First-principles data

At the PBE+D3(BJ) level, HfReS2Se2 (space group P3m1) (+3% (0001) biaxial strain) shows a lattice parameter a of 3.534 angstrom, a lattice constant c of 11.98 angstrom, a D_calc of 7.518 g/cm³, a mean NN distance of 2.537 angstrom, a distance from hafnium to the closest atom in its first coordination shell of 2.548 angstrom and a longest Hf bond length in the first coordination shell of 2.675 angstrom.
According to DFT (PBEsol), PbCdSe2 (space group P3m1) has a lattice parameter a of 4.327 angstrom, a lattice constant c of 8.086 angstrom, a D_calc of 6.049 g/cm³ and a mean NN distance of 2.705 angstrom.
At the DFT (PBE) level, CrB3P (space group P2_1/c) shows a lattice parameter a of 6.453 angstrom, a unit cell dimension b of 5.425 angstrom, a lattice constant c of 5.744 angstrom and an interaxial angle β in the conventional cell of 114.8 °.
At the r2SCAN+D3(BJ) level, VGe2Sb (space group P3m1) shows a lattice parameter a of 3.913 angstrom, a lattice constant c of 20.41 angstrom, a D_calc of 5.854 g/cm³ and a mean NN distance of 2.560 angstrom.
At the DFT (PBEsol) level, HfZrGe4Si2O16 (space group C2/m) shows a lattice parameter a of 8.895 angstrom, a unit cell dimension b of 5.850 angstrom, a lattice constant c of 10.05 angstrom, a D_calc of 6.168 g/cm³, a mean NN distance of 1.871 angstrom and an interaxial angle β in the conventional cell of 116.0 °.
At the DFT (r2SCAN) level, tetragonal Ruddlesden-Popper Sr3Hf2O7 (external pressure of 1.5 GPa) shows a lattice parameter a of 4.082 angstrom, a lattice constant c of 20.83 angstrom, a D_calc of 7.002 g/cm³, a mean NN distance of 2.177 angstrom, a distance from hafnium to the closest atom in its first coordination shell of 2.041 angstrom and a longest Hf bond length in the first coordination shell of 2.070 angstrom.
According to DFT (r2SCAN), Zn5S3SeTe (space group Imm2) (-1.5% (001) biaxial strain) has a lattice parameter a of 3.908 angstrom, a unit cell dimension b of 3.909 angstrom, a lattice constant c of 28.20 angstrom, a D_calc of 4.854 g/cm³, a mean NN distance of 2.389 angstrom and a distance from sulfur to the closest atom in its first coordination shell of 2.348 angstrom.
According to DFT (r2SCAN), In2GaAlN4 (space group I-4) has a lattice parameter a of 4.743 angstrom, a lattice constant c of 9.278 angstrom, a D_calc of 6.083 g/cm³ and a mean NN distance of 1.971 angstrom.
According to DFT (PBEsol), Sc2AlP3 (space group P-6m2) (external pressure of 2.5 GPa) has a lattice parameter a of 3.617 angstrom, a lattice constant c of 9.212 angstrom, a D_calc of 3.339 g/cm³, a mean NN distance of 2.579 angstrom, a distance from scandium to the closest atom in its first coordination shell of 2.604 angstrom and a longest Sc bond length in the first coordination shell of 2.627 angstrom.
According to DFT (PBEsol), ZrWTi2C4 (space group R-3m) (+1.5% (0001) biaxial strain) has a lattice parameter a of 3.157 angstrom, a lattice constant c of 30.24 angstrom, a D_calc of 7.995 g/cm³, a mean NN distance of 2.200 angstrom, a distance from titanium to the closest atom in its first coordination shell of 2.185 angstrom and a longest Ti bond length in the first coordination shell of 2.200 angstrom.
At the DFT (PBE) level, Al4As3Sb (space group Pmm2) (-0.8% biaxial strain in the (100) plane) shows a lattice parameter a of 4.163 angstrom, a unit cell dimension b of 8.229 angstrom, a lattice constant c of 5.796 angstrom, a D_calc of 3.801 g/cm³, a mean NN distance of 2.498 angstrom and a distance from antimony to the closest atom in its first coordination shell of 2.632 angstrom.
At the DFT (r2SCAN) level, a two-dimensional (2D) nanosheet of ScBiSb2Te6 shows a lattice parameter a of 4.274 angstrom, a unit cell dimension b of 7.498 angstrom, a mean NN distance of 2.960 angstrom and a thickness t measured between outermost atomic centres of 7.350 angstrom.
At the DFT (PBE) level, W2MoGeSi5 (space group Cm) (under uniaxial strain of -1.5% in the [001] direction) shows a lattice parameter a of 8.574 angstrom, a unit cell dimension b of 3.257 angstrom, a lattice constant c of 9.597 angstrom, a D_calc of 9.040 g/cm³, a mean NN distance of 2.613 angstrom and a distance from germanium to the closest atom in its first coordination shell of 2.631 angstrom.
According to DFT (PBEsol), Hg2SeTe (space group P3m1) has a lattice parameter a of 4.470 angstrom, a lattice constant c of 7.321 angstrom, a D_calc of 7.968 g/cm³, a mean NN distance of 2.699 angstrom, a distance from mercury to the closest atom in its first coordination shell of 2.655 angstrom and a longest Hg bond length in the first coordination shell of 2.822 angstrom.
According to DFT (r2SCAN), Nb4CN2 (space group I4/mmm) has a lattice parameter a of 4.421 angstrom, a lattice constant c of 8.704 angstrom, a D_calc of 8.035 g/cm³, a mean NN distance of 2.150 angstrom, a distance from nitrogen to the closest atom in its first coordination shell of 2.176 angstrom and a longest N bond length in the first coordination shell of 2.211 angstrom.
According to DFT (PBEsol), ZrTiSiGe (space group Pm) (under uniaxial strain of +1.6% in the [010] direction) has a lattice parameter a of 5.185 angstrom, a unit cell dimension b of 3.784 angstrom, a lattice constant c of 13.51 angstrom, a D_calc of 6.008 g/cm³, a mean NN distance of 2.571 angstrom and a distance from titanium to the closest atom in its first coordination shell of 2.574 angstrom.
At the DFT (PBEsol) level, WC-type molybdenum monophosphide (-1.5% (0001) biaxial strain) shows a lattice parameter a of 3.161 angstrom, a lattice constant c of 3.204 angstrom, a D_calc of 7.604 g/cm³, a mean NN distance of 2.428 angstrom, a distance from molybdenum to the closest atom in its first coordination shell of 2.428 angstrom and a longest Mo bond length in the first coordination shell of 2.428 angstrom. Experimentally, unstrained MoP (hP2, P-6m2) has a = 3.23 Å. Experimentally, unstrained MoP (hexagonal, P-6m2) has a density of 7.34 g/cm³ (298 K).
At the rev-vdW-DF2 level, GeY2Sb2Te7 (space group P3m1) (-3% (0001) biaxial strain) shows a lattice parameter a of 4.169 angstrom, a lattice constant c of 24.55 angstrom, a D_calc of 6.232 g/cm³, a mean NN distance of 2.981 angstrom, a distance from yttrium to the closest atom in its first coordination shell of 2.980 angstrom and a longest Y bond length in the first coordination shell of 3.124 angstrom.
At the DFT (PBE) level, CaNi3Ge7 (space group R-3c) shows a lattice parameter a of 7.870 angstrom and a lattice constant c of 20.08 angstrom.
At the DFT (PBEsol) level, manganous sulfide (space group P6_3/mmc) (remark: doubtful) shows a lattice parameter a of 3.335 angstrom, a mean NN distance of 2.399 angstrom, a distance from sulfur to the closest atom in its first coordination shell of 2.399 angstrom and a longest S bond length in the first coordination shell of 2.399 angstrom.
According to DFT (PBEsol), SnSi3O8 (space group C2/m) (external pressure of 9 GPa) has a lattice parameter a of 8.453 angstrom, a unit cell dimension b of 5.644 angstrom, a lattice constant c of 4.311 angstrom, a D_calc of 5.347 g/cm³, a mean NN distance of 1.791 angstrom and a distance from tin to the closest atom in its first coordination shell of 1.993 angstrom.
At the DFT (PBEsol) level, Cs2HgGeBr6 (space group P4/mmm) (-2% (001) biaxial strain) shows a lattice parameter a of 5.375 angstrom, a lattice constant c of 22.53 angstrom, a D_calc of 5.196 g/cm³, a mean NN distance of 2.913 angstrom, a distance from mercury to the closest atom in its first coordination shell of 2.692 angstrom and a longest Hg bond length in the first coordination shell of 3.027 angstrom.
According to DFT (PBEsol), In2AlAs2Sb (space group Imm2) has a lattice parameter a of 4.304 angstrom, a unit cell dimension b of 4.335 angstrom, a lattice constant c of 18.29 angstrom, a D_calc of 5.140 g/cm³, a mean NN distance of 2.600 angstrom and a distance from antimony to the closest atom in its first coordination shell of 2.651 angstrom.
According to DFT (PBEsol), Ge2HfSiO6 (space group I4mm) (external pressure of 6 GPa) has a lattice parameter a of 5.354 angstrom, a lattice constant c of 7.582 angstrom, a D_calc of 6.844 g/cm³, a mean NN distance of 1.885 angstrom and a mean distance d_avg of the 5 nearest atoms from the Si site of 1.765 angstrom.
At the DFT (PBE) level, PbSrZr2O6 (space group P4/mmm) (external pressure of 9 GPa) shows a lattice parameter a of 4.106 angstrom, a lattice constant c of 8.217 angstrom, a D_calc of 6.872 g/cm³, a mean NN distance of 2.218 angstrom, a distance from zirconium to the closest atom in its first coordination shell of 2.046 angstrom and a longest Zr bond length in the first coordination shell of 2.063 angstrom.
At the DFT (PBEsol) level, A7 elemental antimony (+1% (0001) biaxial strain) shows a lattice parameter a of 4.369 angstrom, a lattice constant c of 10.93 angstrom, a D_calc of 6.715 g/cm³, a mean NN distance of 2.944 angstrom, a distance from antimony to the closest atom in its first coordination shell of 2.944 angstrom and a longest Sb bond length in the first coordination shell of 3.298 angstrom. When unstrained Sb (R-3m) is measured, a = 4.31, c = 11.279 Å (powder, 298 K). When unstrained Sb (α, R-3m) is measured, the density is 6697 kg/m³ (298 K).
According to DFT (PBEsol), TiCu (space group P-6m2) (external pressure of 2.5 GPa) has a lattice parameter a of 2.629 angstrom, a lattice constant c of 4.507 angstrom, a D_calc of 6.859 g/cm³, a mean NN distance of 2.629 angstrom, a distance from copper to the closest atom in its first coordination shell of 2.629 angstrom and a longest Cu bond length in the first coordination shell of 2.717 angstrom. Measurements on TiCu (amorphous) at ambient pressure find a density of 6.25 g/cm³.
At the DFT (PBE) level, titanium orthosilicate (space group Cmmm) (+0.5% (001) biaxial strain) shows a lattice parameter a of 6.326 angstrom, a unit cell dimension b of 6.392 angstrom, a lattice constant c of 2.795 angstrom, a D_calc of 4.113 g/cm³, a mean NN distance of 1.843 angstrom and a distance from titanium to the closest atom in its first coordination shell of 1.924 angstrom.
At the PBE+D3(BJ) level, CdHgCl2Br2 (space group P2_1/m) (P21/m ordering, 0% unlike pairs) shows a lattice parameter a of 6.841 angstrom, a unit cell dimension b of 3.970 angstrom, a lattice constant c of 12.43 angstrom, a D_calc of 5.426 g/cm³, a mean NN distance of 2.718 angstrom and an interaxial angle β in the conventional cell of 99.62 °.
At the r2SCAN+D3(BJ) level, AlB5N6 (space group P-62m) (under uniaxial strain of +3% in the [1-100] direction) shows a lattice parameter a of 4.604 angstrom, a lattice constant c of 6.427 angstrom, a D_calc of 2.371 g/cm³, a mean NN distance of 1.482 angstrom, a distance from boron to the closest atom in its first coordination shell of 1.415 angstrom and a longest B bond length in the first coordination shell of 1.534 angstrom.
At the DFT (PBE) level, Cr3C2N (space group P-62m) (-1.6% biaxial strain in the (0001) plane) (remark: doubtful) shows a lattice parameter a of 4.603 angstrom, a lattice constant c of 2.612 angstrom, a D_calc of 6.721 g/cm³, a mean NN distance of 2.011 angstrom, a distance from chromium to the closest atom in its first coordination shell of 2.008 angstrom and a longest Cr bond length in the first coordination shell of 2.019 angstrom.
At the DFT (r2SCAN) level, Pt4GeSi3 (space group Pmc2_1) (under uniaxial strain of +2% in the [010] direction) shows a lattice parameter a of 3.594 angstrom, a unit cell dimension b of 12.28 angstrom, a lattice constant c of 5.638 angstrom, a D_calc of 12.51 g/cm³, a mean NN distance of 2.433 angstrom and a distance from germanium to the closest atom in its first coordination shell of 2.492 angstrom.